First-principles data

[r2SCAN+rVV10] InGeTe3 (P-31m): hydrogenic donor ionization energy ED = 18.9 meV, effective donor Bohr radius aD = 22.2 angstrom, total (electronic + ionic) dielectric constant ε0 for screening of a point charge = 17.2
[r²SCAN] Pd7InSi2 (I4/mmm): calculated density = 9.79 g/cm3, E_hull (compound itself excluded from the hull) = 1 meV atom⁻¹, cohesive energy per atom = 4.68 eV atom⁻¹, DOS at the Fermi level = 0.29 per eV per atom
[r2SCAN+rVV10] CsSbTe2 (R-3m): volume per atom = 38.8 A^3/atom
[r²SCAN] Na2BaHg2O4 (P4/nbm): total magnetic moment per atom = 0.00 μ_B/atom
[r²SCAN] Y2Ir2Si (C2/c): calculated density = 9.94 g/cm3, E_hull (compound itself excluded from the hull) = 23 meV atom⁻¹, cohesive energy per atom = 6.46 eV atom⁻¹, DOS at the Fermi level = 0.67 per eV per atom
[r²SCAN] SrMg12 (I4/mmm): calculated E_gap = 0.00 eV
[r2SCAN+rVV10] KSbP2Se6 (P2_1): volume per atom = 27.4 A^3/atom [experimental value: volume 27.52 Å³/atom (diffraction)]
[r2SCAN+rVV10] Pb2SiSe4 (P2_1/c): elongation of the crystal's equilibrium form = 1.01, equilibrium crystal shape (ECS) flatness = 1.5, proportion of the equilibrium particle surface occupied by the dominant facet type = 36 %, weighted surface energy of the Wulff shape = 0.31 J/m², E_form (5 nm NP) = -0.541 eV atom⁻¹, Wulff shape sphericity Ψ = 0.875